Sr3Cu2Sc2O5S2 (I4/mmm, no. 139) by rev-vdW-DF2 => volume 15.3 Å³ per atom [experiment: volume = 15.42 Å³/atom (diffraction)]
Li2WO3(TeO3) (P21/c, no. 14) by MS2 => volume 12.0 Å³ per atom [experiment: volume = 12.21 Å³/atom (293 K, diffraction)]
orthorhombic strontium dihydride by rev-vdW-DF2 => volume 14.6 Å³ per atom [experiment: volume = 14.93 Å³/atom (293 K, diffraction)]
SrMn2As2 (P-3m1) by PBE0 => volume 23.9 Å³ per atom
orthorhombic BaZn2As2 by r²SCAN-L => volume 23.4 Å³ per atom [experiment: volume = 23.19 Å³/atom (diffraction)]
Cd4As2Br3 (Pa-3, no. 205) by r2SCAN => volume 28.7 Å³ per atom [experiment: volume = 27.95 Å³/atom (150 K, diffraction)]
Co2MnSn (Fm-3m) by optB88-vdW => volume 13.3 Å³ per atom [experiment: volume = 13.57 Å³/atom (diffraction)]
Cs2Hg3S4 (Ibam, no. 72) by r2SCAN => volume 30.3 Å³ per atom [experiment: volume = 29.19 Å³/atom (293 K, diffraction)]